DFT results

When tetragonal HfVO4 (I41md) is calculated with PET-OMat-S (machine-learned potential), the mean atomic volume is 12 Å3/atom.

We ran PET-OMat-S+D3(BJ) (machine-learned potential) on orthorhombic AlB4N5 (Imm2) (biaxial ε_∥ = -1%, (001) plane) and found that its mean atomic volume is 7 Å3/atom.

We ran r²SCAN on tetragonal Ti2Ni2GeSi (P4mm) and found that its mean atomic volume is 14 Å3/atom.

When Rb4KH5 (R-3m) is calculated with r²SCAN, the mean atomic volume is 26 Å3/atom.

We ran PBEsol on tetragonal Ca2LaCu (P4mm) and found that its mean atomic volume is 30 Å3/atom.

When GeZr2O6 (Cm) is calculated with BEEF-vdW, the mean atomic volume is 13 Å3/atom.

When Cd3Hg3S4Se2 (P3m1) is calculated with LDA, the mean atomic volume is 26 Å3/atom.

When CaCrO4 (I41/amd) is calculated with PET-OMAD-S (machine-learned potential), the mean atomic volume is 13 Å3/atom. As measured, it has a volume of 13.89 Å³/atom (diffraction).